First-principles data

At the DFT-PBE level, a marcasite-type iron diselenide(010) slab (Pnnm) (17.4 Å film) (remark: doubtful) shows an electron affinity of 4.89 eV.
According to MACE-MPA-0+D3(BJ) (machine-learned potential), trigonal ordered Si$_{0.5}$Ge$_{0.5}$C (P31m) has an energy of mixing from GeC and SiC in the P-6m2 structure of -20.48 meV/atom.
At the PET-MAD-S 1.6 (machine-learned potential) level, tetragonal ThCu$_2$Ge$_2$ (I4/mmm) shows an energy of formation of -0.52 eV per atom.
According to PBE+D3(BJ), a substitutional Bi impurity at the Se site (Bi$_\text{Se}$) in trigonal W$_2$Mo$_2$S$_7$Se (P3m1) (1 in 4) has a substitution energy of 2.12 eV.
According to MACE-MPA-0 (machine-learned potential), CoCu4 (C2/m) has a bulk modulus of 140 GPa.
At the rev-vdW-DF2 level, Ge4SSe3 (Pmc21) shows a calculated band gap of 0.77 eV. Measurements on GeS0.25Se0.75 (alloy, Pnma) find a band gap of 1.27 eV (nanostructure, diffuse reflectance).
According to Stillinger-Weber (force field), the (10-10) surface of wurtzite CdSe (P63mc) (15.2 Å film) has a surface energy of 0.68 J/m².
At the PET-OMAD-S (machine-learned potential) level, a two-dimensional (2D) nanosheet of Bi$_4$Sb$_2$Se$_9$ (remark: doubtful: the cell and its end members may not have kept one structure) shows an energy of mixing from Sb2Se3 and Bi2Se3 as such sheets of -3.701 meV/atom.
At the SevenNet-0 (machine-learned potential) level, a two-dimensional (2D) nanosheet of 2H-vanadium(IV) sulfide (1 layer) (remark: doubtful: it includes the strain energy of another functional's geometry) shows an energy of formation of -0.84 eV per atom.
At the DFT-r2SCAN level, a (0001) film of ReFe3 (about 10 Å thick ({0001} on the underlying hexagonal axes), with Os for the outermost Fe) (remark: doubtful) shows a density of states within about 0.2 eV of the Fermi level of 0.932 states/eV per atom.
According to optB86b-vdW, the (0001) surface of α-quartz GeO2 (P3221) (5.8 Å film) has an ionization potential of 8.29 eV.
At the r2SCAN+D3(BJ) level, a two-dimensional (2D) nanosheet of monoclinic Hf$_2$ZrNb$_2$S$_{10}$ (Cm) (1 layer) shows a cleavage energy of 0.39 J/m².
At the DFT (LDA) level, a substitutional S impurity at the Ge site (S$_\text{Ge}$) (site 3 of 6) in trigonal ordered Si$_{0.5}$Ge$_{0.5}$ (P3m1) (1 in 18) shows a substitution energy of 0.98 eV.
At the DFT-PBE level, a neutral Ge interstitial (Ge$_\text{i}$) in Ge (germanium) (32-atom cell) (remark: doubtful) shows a density of states within about 0.4 eV of the Fermi level of 0.233 states/eV per atom.
According to LAK, a substitutional Sb impurity at the Se site (Sb$_\text{Se}$) (site 1 of 3) in trigonal HfSnSSe$_3$ (P3m1) (1 in 12) (remark: doubtful: it includes the strain energy of another functional's geometry) has a substitution energy of 3.23 eV.
At the PET-OMat-S (machine-learned potential) level, the (010) surface of Zr2PtNi (Amm2) (10.1 Å film) shows a surface energy of 1.64 J/m².
According to PBEsol+D3, a sheet of tolbachite (CuCl2) (C2/m) (1 layer) has a net moment of 0.33 μB per atom.
At the DFT-PBEsol level, a neutral Li interstitial in MgGa2O4 (R3m) (28-atom cell) shows a largest shift of a host atom of 0.341 Å.
At the DFT-PBE level, monoclinic SnGeBiSb$_3$Te$_8$ (Pm) shows an energy of formation of -0.03 eV per atom.
According to DFT (LDA), tetragonal InAl$_2$As$_3$ (I$\bar{4}$m2) has a volume of 24.0 Å³ per atom.
At the DFT-PBEsol level, tetragonal CoNiIn$_2$ (P4/mmm) shows a lattice constant a of 3.111 Å, a lattice constant c of 6.107 Å, a density of 9.757 g/cm³, a mean distance to the nearest neighbour of 2.675 Å and a mean distance from In to its 8 nearest neighbours of 2.678 Å.
At the DFT (LDA) level, a tetragonal RhCuAl$_2$(110) slab (P4/mmm) (8.4 Å film) shows a work function of 4.77 eV.
According to AM05, monoclinic ordered PtGe$_{0.5}$Si$_{0.5}$ (P2$_1$/m) (remark: doubtful: it includes the strain energy of another functional's geometry) has an energy of formation of -0.62 eV per atom.
At the DFT (LDA) level, a rhombohedral ordered In$_{0.2}$Ga$_{0.8}$P(11$\bar{2}$0) slab (R3m) (7.8 Å film) (remark: doubtful: it includes the strain energy of another functional's geometry) shows a surface energy of 0.92 J/m².
At the PBE0+D3(BJ)-ATM level, wurtzite GaSb (P63mc) shows a calculated smallest direct gap of 1.473 eV. Measurements on GaSb (P63mc) find a band gap of 0.84 eV (nanostructure, monochromated valence EELS onset).
At the DFT-r2SCAN level, monoclinic Lu$_2$TaNbO$_8$ (P2) shows a hole mass (harmonic mean over directions) of 1.780 m_e.
At the DFT-PBE level, rhombohedral InGaSbP (R3m) (remark: doubtful: the cell and its end members may not have kept one structure) shows an energy of mixing from InGaP2 and InGaSb2 in the R3m structure of 127.9 meV/atom.
At the DFT-PBE level, GaScAl2B2N6 (Cm) shows a mean electron mass of 0.97 electron masses.
At the DFT-r2SCAN level, triclinic Zn$_{10}$S$_6$TeSe$_3$ (P1) (remark: doubtful: it includes the strain energy of another functional's geometry) shows an energy of mixing from Zn5S3Se2 and Zn5S3Te2 in the C2 structure of 3.734 meV/atom.
At the DFT-PBEsol level, monoclinic HfZrVTiO$_8$ (Pm) shows an energy of formation of -3.06 eV per atom.
According to revTPSS, a trigonal MgHgSeTe(11$\bar{2}$0) slab (P3m1) (4.4 Å film) has an ionization potential of 5.86 eV.
At the PW91 level, a delta1-molybdenum mononitride(11$\bar{2}$0) slab (4.3 Å film) shows a work function of 4.16 eV. Experimentally, MoN (phase not stated) has a work function of 5.33 eV (capacitor top electrode material).